| Crystal | Space group | Functional | Shear modulus [GPa] | Elastic modulus (E) [GPa] | measured |
|---|---|---|---|---|---|
| ilmenite-type CaO₃Sn | - | r2SCAN meta-GGA | 61 | 160 | CaO3Sn (Pnma): shear modulus = 88 GPa (powder, ultrasonic interferometry) |
| CaY4Zn5 | P4/mmm | r2SCAN meta-GGA | 36 | 90 | - |
| tetragonal Co₄TaTi₅ | P4/mmm | r2SCAN meta-GGA | 79 | 202 | - |
| orthorhombic Co₅Ti₆ | Cmmm | r2SCAN meta-GGA | 69 | 179 | - |
| monoclinic Ba₂₄O₄₀RuSn₇ | C2 | r2SCAN meta-GGA | 29 | 71 | - |
| rhombohedral C₅Hf₄Nb | R3̄m | r2SCAN meta-GGA | 204 | 484 | - |
| low-temperature tetragonal La₂NiO₄ | - | r2SCAN+U | 54 | 143 | - |
| orthorhombic Cu₄Ge₄Sr₃ | Immm | r2SCAN meta-GGA | 37 | 94 | - |
| orthorhombic Co₃O₈Ru | Immm | r2SCAN meta-GGA | 130 | 336 | - |
| hexagonal O₂RbSc | P6₃/mmc | r2SCAN meta-GGA | 63 | 158 | - |
| Li2TeO4 | P4122 | r2SCAN meta-GGA | 46 | 115 | - |
| orthorhombic Cu₄LaSi₂ | Cmmm | r2SCAN meta-GGA | 66 | 167 | - |
| LiSr8Mn15Sb16 | Cm | r2SCAN+rVV10 | 24 | 62 | - |
| Cs2HfI6 | Fm-3m | r2SCAN+rVV10 | 8 | 20 | - |
| trigonal In₂SeSn | P3̄m1 | r2SCAN+rVV10 | 7 | 21 | - |
| rhombohedral TaW₄ | R3̄m | r2SCAN meta-GGA | 135 | 352 | Ta0.2W0.8 (alloy, Im-3m): Young's modulus = 321 GPa (polycrystal, powder metallurgy, read from smoothed curve) |
| orthorhombic RhScSi₂ | Pnma | r2SCAN meta-GGA | 94 | 233 | - |
| rhombohedral Pr₂Rh₃Si | R3̄m | r2SCAN meta-GGA | 46 | 125 | - |
| tetragonal Bi₂CoHf₄ | I4/mcm | r2SCAN meta-GGA | 55 | 138 | - |
| rhombohedral N₈Sc₂Y₃Zr₃ | R3̄m | r2SCAN meta-GGA | 159 | 382 | - |
| CsSc2Br6 | C2/m | r2SCAN+rVV10 | 7 | 18 | - |
| rhombohedral LaN₂Nb | R3̄m | r2SCAN meta-GGA | 119 | 301 | - |
| orthorhombic Er₂GaS | Cmcm | r2SCAN meta-GGA | 58 | 142 | - |
| AgCdGaTe3 | Cm | r2SCAN+rVV10 | 15 | 41 | - |